strontium actinium aluminum oxide Sr2AcAlO5 (space group I4/mcm) by DFT-r2SCAN -> electric field gradient V_zz at Sr -7.12 ×10²¹ V/m², electric field gradient asymmetry η at the strontium nucleus 0.07, magnitude of the Sr quadrupole coupling constant 52.5 MHz, highest zero-field quadrupole resonance frequency of the Sr nuclei 8.74 MHz, electric field gradient V_zz at Al -0.76 ×10²¹ V/m², electric field gradient asymmetry η at the aluminum nucleus 0.00
barium nickel phosphide BaNi9P5 (space group P63/mmc) by DFT-r2SCAN -> worst-axis resistivity scaling figure of merit ρ_0 × λ 35.5 ×10⁻¹⁶ Ω m²
titanium tantalum antimonide Ti2TaSb (space group Ama2) by DFT-r2SCAN -> worst-axis resistivity scaling figure of merit ρ_0 × λ 17.8 ×10⁻¹⁶ Ω m², degree of transport spin polarisation -11 %
Na4Rh3VS8 (space group R-3m) by DFT-r2SCAN -> electron effective mass in the ab plane 3.1 m_0, effective electron mass in the c direction 6.0 m_0
MgZn5Al (space group Pnma) by DFT-r2SCAN -> electric field gradient V_zz at Mg 0.62 ×10²¹ V/m², electric field gradient asymmetry η at the magnesium nucleus 0.04, magnitude of the Mg quadrupole coupling constant 2.98 MHz, highest zero-field quadrupole resonance frequency of the Mg nuclei 0.894 MHz, electric field gradient V_zz at Al -1.45 ×10²¹ V/m², electric field gradient asymmetry η at the aluminum nucleus 0.30
Rh-Ga compound Rh6Ga5 (space group Immm) by DFT-r2SCAN -> average QTAIM charge of Rh -0.55 e, average QTAIM charge of Ga 0.66 e
Ba2LuIrO6 (space group Fm-3m) by DFT-r2SCAN -> shear modulus G 85.3 GPa, Young's modulus 217 GPa, Poisson's ratio (μ) 0.27, ρ 8.62 g cm⁻³, bulk modulus −V(∂P/∂V) 158 GPa, universal elastic anisotropy (A_U) 0.26
Mg6PtIn (space group R-3m) by DFT-r2SCAN -> bandwidth of hyperbolic dispersion 0.00 eV, ⟨ε_2^inter⟩ (800–2500 nm) 42
IrP2O7 (space group P-1) by DFT-r2SCAN -> elastic stiffness constant C44 76.0 GPa, elastic stiffness constant C55 68.2 GPa, elastic stiffness constant C66 34.0 GPa, elastic stiffness constant C14 7.4 GPa, elastic stiffness constant C15 17.6 GPa, elastic stiffness constant C16 -22.3 GPa
lanthanum hafnium nitride LaHfN2 (space group R-3m) by DFT-r2SCAN -> interband imaginary permittivity ε″ at 3 eV 2.7, interband imaginary permittivity ε″ at 5 eV 6.1
Y-Pd-In compound Y2Pd9In (space group P4/mmm) by DFT-r2SCAN -> unscreened Drude plasma energy 3.47 eV, lowest unscreened intraband plasma energy over electric-field directions 2.51 eV, lowest plasmon energy 9.44 eV, solar absorptance α_s (opaque) 45 %, VLT (10 nm film) 18 %, bandwidth of hyperbolic dispersion 0.00 eV
Sc-Pt-Al-Sn compound Sc2Pt4AlSn (space group Amm2) by DFT-r2SCAN -> interband imaginary permittivity ε″ at 3 eV 12, interband imaginary permittivity ε″ at 5 eV 12
Mn-Pd-Al compound MnPd5Al2 (space group I4/mmm) by DFT-r2SCAN -> ω_p 4.45 eV, Fermi velocity v_F (rms) 6.07 ×10⁵ m/s, ρ·λ 16.1 ×10⁻¹⁶ Ω m², ħω_p,min 4.42 eV, max. plasma freq. 4.51 eV, product of resistivity and electron mean free path along the most favourable axis 15.8 ×10⁻¹⁶ Ω m²
Ba2TcO4 (space group I4/mmm) by DFT-r2SCAN -> average Bader volume per Ba atom 22.9 Å³, average Bader volume per Tc atom 10.3 Å³, average Bader volume per O atom 13.1 Å³
(NH4)2Ni(SO4)2·6H2O (space group P21/c) by r2SCAN+U+rVV10 -> atomic volume 8 Å³ per atom; vs expt.: volume 8.77 Å³/atom (diffraction)
Y-Fe compound Y3Fe (space group Cmcm) by DFT-r2SCAN -> largest sphere-integrated spin magnetisation 2.45 Bohr magnetons